Within MACE-MPA-0 (machine-learned potential), TiNbCo₄ [F4̄3m, no. 216] is found to have a shear modulus (VRH average) of 66.99 GPa, an E_VRH of 181.1 GPa, a C11 of 278.5 GPa, a C12 of 165.1 GPa and a C44 of 74.90 GPa. Within PBEsol, CdCr₂Te₄ [Fd3̄m, no. 227] is found to have a formation enthalpy of -0.2 eV per atom. Within PBEsol, CoAgCu₂ [R3m, no. 160] is found to have a formation enthalpy of 0.2 eV per atom. Within LDA, WMo₂ [P3̄m1, no. 164] (+3.6% biaxial strain in the (0001) plane, other dimensions held) is found to have a DOS within ~0.2 eV of E_F of 0.618 states/eV per atom and a Fermi velocity averaged over the Fermi surface of 6.755 10⁵ m/s. Within r2SCAN+rVV10, Sr₂TiSnO₆ [C2/m, no. 12] (remark: doubtful: it includes the strain energy of another functional's geometry) is found to have a formation enthalpy of -3.1 eV per atom. AgAl₃ [Cmmm, no. 65] (+1.6% uniaxial strain along [010]) was studied in r²SCAN, where its DOS within ~0.2 eV of E_F equals 0.329 states/eV per atom. Within PBE, Nb2O5 [Pmm2] (+1.5% biaxial strain in the (001) plane) is found to have an atomic volume of 13 Å^3/atom. When unstrained Nb2O5 (C2/c) is measured, the volume is 11.91 Å³/atom (diffraction). Ga₂AlN₃ [P3̄m1, no. 164] (on the lattice of Sc2AlN3) was studied in LDA, where its theoretical bandgap energy equals 0.5 eV. In experiments on Ga2AlN3 (alloy, P63mc), the band gap is 4.09 eV (film, photoluminescence peak). Within SevenNet-l3i5 (machine-learned potential), Zn₂HfSnO₆ [R3, no. 146] (-1% uniaxial strain along [0001]) is found to have an atomic volume of 12 Å^3/atom. GaP [Pa3̄, no. 205] was studied in PBEsol, where its atomic volume equals 19 Å^3/atom. Experiment gives GaP (F-43m) a volume of 20.24 Å³/atom (diffraction). ordered Sn₀.₁₂₅Si₀.₈₇₅C [P3m1, no. 156] (+1.5% uniaxial strain along [11-20]) was studied in HSE06@PBE, where its theoretical bandgap energy equals 1.4 eV. Mo₃Co₂C [P4₁32, no. 213] was studied in PBE, where its atomic volume equals 12 Å^3/atom. Within vdW-DF2, C [R3̄m, no. 166] (-0.5% uniaxial strain along [1-100]) is found to have a theoretical bandgap energy of 0.0 eV. When unstrained C (diamond, Fd-3m) is measured, the band gap is 5.5 eV (bulk). Within revTPSS, ordered RuSn₀.₅Si₀.₅ [P6̄m2, no. 187] is found to have a DOS within ~0.4 eV of E_F of 1.095 states/eV per atom. Within PBEsol, a free-standing 2D crystal of MgPbO₂ (+1% biaxial strain in its plane) is found to have a theoretical minimum direct energy gap of 1.938 eV. wurtzite SiC (started as wurtzite) was studied in r²SCAN (remark: doubtful: it includes the strain energy of another functional's geometry), where its formation enthalpy equals -0.4 eV per atom. Experimentally, SiC (cubic, beta, F-43m) has a formation enthalpy of -65.3 kJ/mol (298.15 K). Within EAM (force field), fcc Ru is found to have a shear modulus (VRH average) of 208.9 GPa, an E_VRH of 516.3 GPa, an energy relative to hcp of 152.2 meV atom⁻¹, a ν_H of 0.236, a polycrystalline longitudinal sound velocity of 7.179 km s⁻¹ and a polycrystalline transverse sound velocity of 4.220 km s⁻¹. As measured, Ru (P63/mmc) has a shear modulus of 190.9 GPa (single crystal, 295 K), a Young's modulus of 422 GPa (annealed) and a transverse speed of sound of 3.93 km/s (single crystal, 295 K). As measured, Ru (hcp, P63/mmc) has a Poisson's ratio of 0.25 and a longitudinal speed of sound of 6534 m/s. Within RPBE, α-LiAlO₂ (-1% uniaxial strain along [0001]) is found to have an atomic volume of 8 Å^3/atom. In experiments on unstrained LiAlO2 (P41212), the volume is 10.43 Å³/atom (345 K, diffraction). SnHf₅N₈ [R3̄m, no. 166] was studied in MACE-MPA-0 (machine-learned potential), where its lowest Γ-point phonon frequency excluding acoustic modes (imaginary reported as negative) equals 26.95 1/cm. Within r²SCAN, CsCl-type FeAl is found to have a net spin moment of 0.4 μ_B/atom. Within PBE, ordered GeS₁.₇₅Se₀.₂₅ [R3m, no. 160] is found to have a formation enthalpy of -0.2 eV per atom. Within PBE, Ti₄Al₂CN [P3̄m1, no. 164] is found to have a lattice constant a of 3.034 angstrom, a unit-cell edge length c of 13.66 angstrom, a theoretical density of 4.142 g cm⁻³ and a nearest-neighbor distance averaged over all atoms of 2.284 angstrom. As measured, Ti2AlC0.5N0.5 (alloy, hexagonal, P63/mmc) has a density of 4.2 g/cm³ (polycrystal, experimental density). PbTiO₂S [P4/mmm, no. 123] was studied in SevenNet-l3i5 (machine-learned potential), where its atomic volume equals 16 Å^3/atom. diamond-cubic Ge [Fd3̄m, no. 227] was studied in WC, where its bulk elastic modulus equals 68 GPa. When it is measured, the bulk modulus is 75.2 GPa (single crystal, 298 K, from single-crystal stiffnesses).